DFT results

compound, symmetry, case, theory, theoretical band gap [eV], measured
β-Si3N4, P63/m, "-1.5% uniaxial strain along [0001], other dimensions held", GFN1-xTB (tight binding), 4.78, unstrained Si3N4 (amorphous): band gap 5.0 eV (298 K)
Bi2Te3, R-3m, -, HSEsol, 0.49, "band gap 0.15 eV (rhombohedral tetradymite, spectroscopy)"
Ga3AlN4, Pm, at 16 GPa, DFT-PBEsol, 2.85, "Al0.25Ga0.75N (alloy): optical gap 4.2 eV (film, nanostructure, 10 K, approximate absorption edge, waveguide layer in GaN quantum dot heterostructure, photoluminescence excitation)"
PbCuO2, P4/nmm, -0.8% biaxial strain in the (001) plane, DFT (LDA), 0.00, -
Pb2SSe, No. 38, -, rev-vdW-DF2, 0.71, "PbS0.5Se0.5 (alloy, Fm-3m): band gap 0.33 eV (300 K)"
In2Ga3AlP6, P3m1, on the lattice of In2Ga3AlAs6, PBE+D3(BJ), 0.28, -
Ga5AlN6, No. 156, "(10-10) in-plane biaxial strain of -3.6%, no out-of-plane cell relaxation", HSE06@PBE, 3.73, -
Ge2Bi2SeSTe3, No. 8, at p = 8 GPa, DFT-PBE, 0.00, -
LuGa2AlO6, R3, -, WC, 3.17, -
InAl2Sb3, No. 119, -, DFT-HSE06, 1.49, -
MoCoSi, No. 189, +1.5% uniaxial strain parallel to [11-20], DFT-PBE, 0.00, -
Hf2NS, No. 123, -, PBE+SOC, 0.00, -